First-principles data

[GGA-PBEsol] IrCu [P6_3/mmc] (remark: without LO-TO splitting): highest-frequency Γ mode without LO–TO splitting = 255 cm-1
[GGA-PBE] cubic SZO: computed energy gap = 3.38 eV
[GFN1-xTB (tight binding)] AlB4N3As2 [Cm], at p = 4 GPa (remark: doubtful: it relaxed to a cell whose proportions differ from the given one's by over 8%): volume = 11.3 Å^3/atom
[GGA-PBE] PbBrI, sheet: hole eff. mass (directional harmonic avg.) = 1.433 m_0
[HSE06 hybrid DFT] La2TiFeO6 [P4/mmm] (remark: doubtful: the run may have ended in a false, metastable or unconverged electronic or spin state): magnetization M = 0.16 μ_B/atom
[DFT-LDA] FeSe (iron(II) selenide) [P4/nmm] (remark: doubtful): average DOS within approximately ±0.2 eV of the Fermi level = 0.696 states/eV per atom, average vF = 2.683 10⁵ m/s
[PET-MAD-S 1.6 (machine-learned potential)] rock-salt calcium sulphide [Fm-3m], at p = 0.5 GPa: volume = 23.0 Å^3/atom; vs observed: CaS (Fm-3m) at ambient pressure: volume 23.03 Å³/atom (diffraction)
[AM05] Ti3N2O3 [Cmc2_1], +2.4% equibiaxial strain in (001), other strain components zero: hole eff. mass (directional harmonic avg.) = 1.881 m_0
[HSEsol] Mg4TiSnO8 [F-43m], keeping the Mg4SnSiO8 lattice: computed minimum vertical band gap = 4.955 eV
[r2SCAN meta-GGA] NiCoO2 [R-3m], ε_biax = +2.25% in the (0001) plane (remark: doubtful): average DOS within approximately ±0.2 eV of the Fermi level = 0.219 states/eV per atom
[DFT-LDA] Sr2TiMnO6 [P4/mmm], P4/mmm atomic arrangement with 67% mixed pairs: largest on-site spin moment = 2.498 Bohr magnetons, relative energy E_rel (reference: Fm-3m ordering) = 16.16 meV per atom
[GGA-PBE] KInSe2 [I-42d], +2% biaxial strain in the (001) plane: computed minimum vertical band gap = 1.260 eV; vs observed: KInSe2 (C2/c): optical gap 2.71 eV (at an unstated temperature, from a Tauc plot of absorption, on a film)
[DFT-LDA] h-boron nitride: bulk modulus K = 147 GPa; vs observed: bulk modulus 36 GPa (h-BN)
[PET-OMat-S (machine-learned potential)] LiPd2Sn [Fm-3m]: formation energy from the elements = -0.66 eV atom⁻¹
[TPSS] CrTaN2 [P4/mmm], FM (remark: doubtful: it includes the strain energy of another functional's geometry): formation energy from the elements = -0.76 eV atom⁻¹
[GGA-PBE] BaBi2 [P6/mmm], keeping the BaSb2 lattice: average DOS within approximately ±0.2 eV of the Fermi level = 0.574 states/eV per atom